First-principles data

crystal & symmetry & system & method & calculated smallest direct gap [eV] & measured \\
\hline
monoclinic Mg$_2$SSe & No. 8 & - & LDA & 2.791 & - \\
monoclinic Mg$_3$CdZn$_2$O$_6$ & No. 8 & +2% (001) biaxial strain & PBE0@PBE & 3.616 & - \\
GeSiO4 & Cmmm & +1.5% biaxial strain in the (001) plane & GW (G₀W₀@PBE) & 4.734 & - \\
cubic KGeI$_3$ & - & - & r2SCAN & 0.479 & - \\
orthorhombic Sr$_2$SBr$_2$ & No. 72 & - & HSE06@PBE & 4.039 & - \\
Pb3ZrTi2O9 & Pmm2 & +1.5% biaxial strain in the (100) plane & optB88-vdW & 2.200 & - \\
Ruddlesden-Popper Ba$_2$ZrO$_4$ & - & - & HSE06 & 4.770 & - \\
HfZr3S8 & P-4m2 & - & r2SCAN & 1.194 & - \\
BaSnHfZrO6 & R3m & - & HSE06@PBE & 4.687 & - \\
rhombohedral InF$_3$ & No. 167 & relaxed from the R32 structure & PBEsol & 4.255 & band gap = 8.2 eV \\
tetragonal In$_2$AgCuCl$_8$ & No. 81 & - & SCAN & 1.536 & - \\
monoclinic LiNbO$_2$S & No. 9 & (001) biaxial strain, ε$_∥$ = +2.25%, ε$_⊥$ = 0 & HSE06@PBE & 1.979 & - \\
GeSiS2Se2 & C2 & - & HSE06@PBE & 2.645 & - \\
rutile SnO$_2$ & - & +2% (001) biaxial strain & GW (G₀W₀@PBE) & 1.609 & unstrained SnO2 (P42/mnm): band gap = 3.6 eV (bulk) \\
MgZn3O4 & Pm & - & HSE06@PBE & 3.103 & MgZn3O4 (alloy, P63mc): band gap = 3.83 eV (film, optical absorption) \\
triclinic Tl$_2$SnSe$_3$ & No. 2 & - & HSE06@PBE & 1.264 & Tl2SnSe3 (Pnma): band gap = 1.3 eV \\